First-principles data

* lithium rhodium titanium oxide (LiRhTiO4) (Imma, No. 74): HSE06 calculated band gap 2.76 eV
* neodymium ruthenium silicide (NdRu2Si2) (I4/mmm, No. 139): r2SCAN (remark: 4f moments left out) net moment 0.00 μB per atom [experimental value: NdRu2Si2 (phase not stated): saturation moment per atom = 0.56 μB (along c, 4.2 K, magnetization curves)]
* Ta2BC (Cmcm, No. 63): r2SCAN energy of formation -0.74 eV per atom
* indium titanium bromide (In2TiBr6) (P-31m, No. 162): HSE06 calculated band gap 0.98 eV
* La3Pd4Ge4 (Immm): r2SCAN density 7.99 g/cm³, energy above competing phases -4 meV/atom, cohesive energy 4.94 eV/atom, states at Fermi level 0.64 per eV per atom
* Hf3Ta2Ge3C (I-42m, No. 121): r2SCAN density 12.33 g/cm³, energy above competing phases 308 meV/atom, cohesive energy 6.53 eV/atom, states at Fermi level 0.19 per eV per atom
* Mn4AsBr5 (P1, No. 1): r2SCAN+U energy of formation -0.93 eV per atom
* Be3Al2Si6O18 beryl: r2SCAN volume 11.7 Å³ per atom [experimental value: volume = 11.63 Å³/atom (diffraction)]
* barium osmium oxide (BaOs2O6) (C2/m, No. 12): r2SCAN volume 14.7 Å³ per atom
* lithium manganese chromium oxide (Li4Mn3CrO8) (R-3m, No. 166): r2SCAN+rVV10 largest atomic moment 3.29 μB, magnetisation 0.74 T, lead of parallel spins over the best other order -65 meV per magnetic atom
* intermetallic Sc2Pt3Zn (P4/mmm, No. 123): r2SCAN volume 16.5 Å³ per atom
* sodium strontium iridium hydride (NaSrIrH6) (F-43m, No. 216): r2SCAN volume 11.5 Å³ per atom